δ-HfN, +0.8% uniaxial strain along [111] by r2SCAN → near-Fermi-level density of states (DOS, window half-width ≈ 0.2 eV) 0.297 states/eV per atom, average Fermi velocity 11.06 10⁵ m/s, direction-averaged Drude plasma frequency 9.281 eV, intraband plasma energy for polarisation parallel to the basal plane 9.252 eV, ħω_p,c 9.339 eV, direction-averaged ρλ 6.660 10⁻¹⁶ Ω m²; vs lab value: HfN (Fm-3m): plasma energy 7.3 eV (film, 295 K, Drude-Lorentz fit to published optical spectra), plasma energy 8.01 eV (film, 295 K, Drude-Lorentz fit to published optical spectra)
tetragonal SbTeO (I4/mmm) by LDA → near-Fermi-level density of states (DOS, window half-width ≈ 0.2 eV) 0.219 states/eV per atom
rhombohedral NbP (R3m) by rSCAN → near-Fermi-level density of states (DOS, window half-width ≈ 0.2 eV) 0.705 states/eV per atom, average Fermi velocity 3.852 10⁵ m/s
rhombohedral PtCoO2 (R-3m) by GAM → near-Fermi-level density of states (DOS, window half-width ≈ 0.2 eV) 0.272 states/eV per atom, average Fermi velocity 3.911 10⁵ m/s
tetragonal HfVTi2N4 (I4/mmm) by HSE06 (remark: not the ground state; doubtful) → near-Fermi-level density of states (DOS, window half-width ≈ 0.2 eV) 0.415 states/eV per atom
ScPt2Al3 (P6/mmm) by r²SCAN+SOC → near-Fermi-level density of states (DOS, window half-width ≈ 0.2 eV) 0.416 states/eV per atom
LaNiGe (I41md) by HSE06 → near-Fermi-level density of states (DOS, window half-width ≈ 0.2 eV) 0.525 states/eV per atom
tetragonal SrPb2SnO (P4/mmm), on the lattice of Ba2SrSnO by WC (remark: doubtful) → near-Fermi-level density of states (DOS, window half-width ≈ 0.2 eV) 0.288 states/eV per atom
PrAgO (P4/nmm) by PBEsol → near-Fermi-level density of states (DOS, window half-width ≈ 0.2 eV) 2.438 states/eV per atom, spin polarization near the Fermi level 89.71 %, highest spin magnetic moment among all atomic sites 1.809 Bohr magnetons
monoclinic MoAs2 (C2/m), +4.5% uniaxial strain along [001] by r²SCAN+D3(BJ) → near-Fermi-level density of states (DOS, window half-width ≈ 0.2 eV) 0.240 states/eV per atom, E_strain 23.72 meV per atom, longitudinal stress in uniaxial tension (+) or compression (−) 10.28 GPa
monoclinic MoRh (P21/m) by HSE06 → near-Fermi-level density of states (DOS, window half-width ≈ 0.2 eV) 0.621 states/eV per atom, average Fermi velocity 6.197 10⁵ m/s
LaLuZrGa2 (I-4m2), at 8 GPa by optB88-vdW → near-Fermi-level density of states (DOS, window half-width ≈ 0.2 eV) 0.994 states/eV per atom
orthorhombic Cu2HgPbSe2Te2 (Fmm2) by v2-sregTM → near-Fermi-level density of states (DOS, window half-width ≈ 0.2 eV) 0.294 states/eV per atom
rhombohedral Cu2PbCl6 (R3) by r²SCAN+rVV10 → near-Fermi-level density of states (DOS, window half-width ≈ 0.2 eV) 0.522 states/eV per atom
SrAuAs (P-6m2) by SCAN → near-Fermi-level density of states (DOS, window half-width ≈ 0.2 eV) 0.090 states/eV per atom
orthorhombic Ti3Mn (Immm), at 4.5 GPa by r2SCAN → near-Fermi-level density of states (DOS, window half-width ≈ 0.2 eV) 0.720 states/eV per atom, average Fermi velocity 3.119 10⁵ m/s